DFT results

| Formula | Symmetry | System | Method | Remark | Result | experiment |
|---|---|---|---|---|---|---|
| CsO₈S₂Sc | P-3m1 | - | r2SCAN+D3(BJ)-ATM | - | softest optical mode frequency at q = 0 (negative if unstable) -86.97 1/cm; mean electronic dielectric constant ε_∞ 2.506; isotropically averaged refractive index n(λ → ∞) 1.583; extraordinary minus ordinary refractive index -0.037 | CsO8S2Sc (trigonal, anhydrous alum type, P321): refractive index = 1.558 (single crystal, at 589 nm, in the basal plane) |
| InGa3As4 | I-42m | at 6 GPa | CHGNet 0.3.0 (machine-learned potential) | - | softest optical mode frequency at q = 0 (negative if unstable) 32.23 1/cm | - |
| K2NiF4-type rubidium tetrafluorozincate | I4/mmm | - | PET-MAD-S 1.6 (machine-learned potential) | - | volume 16.6 Å3/atom | - |
| BaS₃Sr₂ | Immm | - | PET-OMAD-S (machine-learned potential) | - | shear modulus (VRH average) 17.38 GPa; Hill Young's modulus E_H 45.58 GPa; Voigt-Reuss-Hill Poisson ratio ν_VRH 0.311; longitudinal wave speed c_L in a polycrystal 4.088 km s⁻¹; shear sound speed (polycrystalline) 2.139 km s⁻¹; Debye temperature derived from elastic moduli 229.8 K | - |
| CaNNbO₂ | P4mm | - | SCAN+rVV10 | - | E_f -2.59 eV atom⁻¹ | - |
| Cs2Ba2AsSb | P4mm | - | PET-OMAD-S (machine-learned potential) | - | E_f -0.75 eV atom⁻¹ | - |
| TaPt | Pmma | +2% uniaxial strain along [001] | MACE-MPA-0 (machine-learned potential) | without LO-TO splitting | highest optical phonon frequency at Γ 140 1/cm | - |
| SeTe₂ | R3m | pressure: 1.5 GPa | r2SCAN+D4 | - | volume 29.6 Å3/atom | - |
| SrCa2Ga | P4/mmm | - | PET-OMat-S (machine-learned potential) | - | volume 35.9 Å3/atom | - |
| ZrNb2Si2C5 | P3m1 | - | GGA-PBEsol | - | volume 12.9 Å3/atom | - |
| GeNiTi | F-43m | lattice parameters set to TiNiSn values | LDA | - | calculated lowest direct bandgap 1.278 eV | - |
| Sn2ZrF8 | C2/m | +2.4% biaxial strain in the (001) plane, other dimensions held | LDA | - | calculated bandgap energy 3.91 eV | - |
| Ru₃Si₂Ta | P4/mmm | - | r²SCAN | - | volume 13.4 Å3/atom | - |
| magnesium silicide | P4/nmm | - | LAK | - | volume 19.6 Å3/atom | Mg2Si (Fm-3m): volume = 21.34 Å³/atom (diffraction) |
| C49 titanium disilicide | Cmcm | -2% isotropic strain within the (100) plane | HSE | - | calculated bandgap energy 0.00 eV | unstrained TiSi2 (C49, Cmcm): band gap = 0 eV (metallic, no gap) |
| CaClO₆Tl | P312 | - | MACE-MPA-0 (machine-learned potential) | - | volume 13.4 Å3/atom | - |
| WSn2 | I4/mcm | - | r²SCAN | - | E_f 0.27 eV atom⁻¹ | - |
| Ag₂Br₆GeSn | R3 | - | PET-MAD-S 1.6+D3(BJ) (machine-learned potential) | - | incompressibility 15 GPa | - |
| InAlP2 | I-42d | - | rVV10 | - | softest optical mode frequency at q = 0 (negative if unstable) 80.95 1/cm | - |
| AcCsTe₂ | R-3m | - | GGA-PBEsol | - | mean electronic dielectric constant ε_∞ 5.851; isotropically averaged refractive index n(λ → ∞) 2.419; extraordinary minus ordinary refractive index -0.280 | - |
| Al₄Bi₃Ga₂P₃ | P-4m2 | - | GGA-PBEsol | - | incompressibility 59 GPa | - |
| HfP₂Sc | P4/mmm | - | HSE | - | volume 18.1 Å3/atom | - |
| Al₃Ga₂O₈ | C2/m | under biaxial strain of +2% in the (010) plane, other dimensions fixed | SevenNet-0 (machine-learned potential) | - | softest optical mode frequency at q = 0 (negative if unstable) 139.5 1/cm | - |
| CdLi₂SnTe₄ | I-42m | - | HSE | - | calculated lowest direct bandgap 1.615 eV; m_h* (harmonic average over directions) 0.366 m₀ | - |